Formation energy: theory against experiment

C2H5O2N (P32). Measurements give -528.6 kJ/mol, or -0.5479 eV/atom (formation enthalpy, 298.15 K, Active Thermochemical Tables evaluation). Calculations give -0.546 eV/atom with vdW-DF2 and -0.628 eV/atom with r2SCAN+D4.

C15 PuAl2. Measurements give -140 kJ/mol, or -0.49 eV/atom (formation enthalpy), -142.3 kJ/mol, or -0.4915 eV/atom (formation enthalpy, solution calorimetry) and -141.9 kJ/mol, or -0.4902 eV/atom (formation enthalpy). Calculations give -0.478 eV/atom with DFT-r2SCAN.

BaY2CuO5 (Pnma). Experiment gives -2660 kJ/mol, or -3.063 eV/atom (formation enthalpy, orthorhombic Pnma, 298 K, dissolution calorimetry) and -2656 kJ/mol, or -3.059 eV/atom (formation enthalpy, orthorhombic Pnma, 298 K, dissolution calorimetry). Calculations give -2.987 eV/atom with DFT-r2SCAN, -2.853 eV/atom with PBE0 and -2.815 eV/atom with BLYP.

CuSbS2 (Pnma). In the lab it is -127 kJ/mol, or -0.329 eV per atom (formation enthalpy, at 298 K, by electromotive force measurements). Calculations give -0.288 eV/atom with DFT-HSE06, -0.295 eV/atom with DFT-PBEsol and -0.27 eV/atom with DFT-r2SCAN.

alpha-MoCl5 (C2/m). Measurements give -126.6 kcal/mol, or -0.915 eV/atom (formation enthalpy, 298 K) and -527 kJ/mol, or -0.91 eV/atom (formation enthalpy, 298 K). Calculations give -0.899 eV/atom with r2SCAN+U+rVV10.

Ce3Al (P63/mmc). In the lab it is -108 kJ/mol, or -0.2798 eV/atom (formation enthalpy, powder, 300 K, direct isoperibol calorimetry), -22 kcal/mol, or -0.239 eV/atom (formation enthalpy, 298 K) and -110 kJ/mol, or -0.28 eV per atom (formation enthalpy, give or take 0.02, at 300 K, by direct isoperibol calorimetry). Calculations give -0.212 eV/atom with DFT-r2SCAN, -0.122 eV/atom with DFT-PBEsol and -0.303 eV/atom with DFT-HSE06.

Bi4GeTe7 (P-3m1). In the lab it is -191 kJ/mol, or -0.165 eV/atom (formation enthalpy, quantitative DTA). Calculations give -0.219 eV/atom with DFT-HSE06, -0.197 eV/atom with vdW-DF-cx and -0.187 eV/atom with DFT (LDA).

Ni2In3 (P-3m1). In the lab it is -104 kJ/mol, or -0.215 eV per atom (formation enthalpy, at 298 K) and -103.6 kJ/mol, or -0.2147 eV/atom (formation enthalpy, 298.15 K, experimental value quoted from Schmid). Calculations give -0.262 eV/atom with DFT-HSE06, -0.211 eV/atom with DFT-PBEsol and -0.168 eV/atom with DFT-PBE.

Ni4B3 (Pnma). Experiment gives -179.1 kJ/mol, or -0.2652 eV/atom (formation enthalpy, orthorhombic, 298 K). Calculations give -0.283 eV/atom with DFT-r2SCAN, -0.353 eV/atom with DFT (LDA) and -0.283 eV/atom with DFT-PBE.

CaSn3 (Pm-3m). In the lab it is -180 kJ/mol, or -0.466 eV per atom (formation enthalpy, give or take 0.044, at 298 K), -179.9 kJ/mol, or -0.4662 eV/atom (formation enthalpy, powder, 298 K, experimental value quoted from Kubaschewski and Villa) and -180 kJ/mol, or -0.4664 eV/atom (formation enthalpy). Calculations give -0.478 eV/atom with DFT (LDA), -0.45 eV/atom with DFT-PBEsol and -0.392 eV/atom with DFT-PBE.

rock-salt MgS (Fm-3m). In the lab it is -345 kJ/mol, or -1.79 eV/atom (formation enthalpy, 298 K, thermochemical tables), -346 kJ/mol, or -1.793 eV/atom (formation enthalpy, 298.15 K), -345.7 kJ/mol, or -1.791 eV/atom (formation enthalpy, niningerite, 298.15 K) and -347 kJ/mol, or -1.8 eV/atom (formation enthalpy, 298 K). Calculations give -1.722 eV/atom with r2SCAN+D3, -1.436 eV/atom with DFT-PBE and -1.492 eV/atom with DFT-PBEsol.

NaZnF3 (Pnma). Measurements give -1341 kJ/mol, or -2.779 eV/atom (formation enthalpy, powder, 298 K, quantitative DTA of the reaction NaF + ZnF2) and -1344 kJ/mol, or -2.785 eV/atom (formation enthalpy, powder, 298 K, solution calorimetry in nitric acid). Calculations give -2.78 eV/atom with DFT (LDA), -2.504 eV/atom with DFT-PBEsol and -2.657 eV/atom with DFT-HSE06.

vacancy-ordered double perovskite Rb2TiBr6. Measurements give -1517 kJ/mol, or -1.747 eV/atom (formation enthalpy) and -1505 kJ/mol, or -1.733 eV/atom (formation enthalpy, powder, 298.15 K, National Bureau of Standards evaluation of solution calorimetry). Calculations give -1.498 eV/atom with DFT-PBE, -1.835 eV/atom with DFT-r2SCAN and -1.654 eV/atom with DFT-PBEsol.

NiCl2 (R-3m). In the lab it is -75.5 kcal/mol, or -1.09 eV/atom (formation enthalpy, 298 K), -305.33 kJ/mol, or -1.0549 eV/atom (formation enthalpy, 298.15 K) and -304.8 kJ/mol, or -1.053 eV/atom (formation enthalpy, 298 K, JANAF review of thermochemical data). Calculations give -0.676 eV/atom with DFT-PBE and -1.267 eV/atom with DFT-HSE06.

Mg48Si34O85(OH)62 (Pm). In the lab it is -71364 kJ/mol, or -2.5417 eV/atom (formation enthalpy, antigorite, 298.15 K). Calculations give -2.37 eV/atom with PBE0, -2.456 eV/atom with DFT-r2SCAN and -2.258 eV/atom with DFT-PBE.

monoclinic Rb2MoO4. In the lab it is -1493.7 kJ/mol, or -2.2116 eV/atom (formation enthalpy). Calculations give -2.275 eV/atom with DFT-r2SCAN, -2.25 eV/atom with r2SCANh and -2.13 eV/atom with DFT-PBE.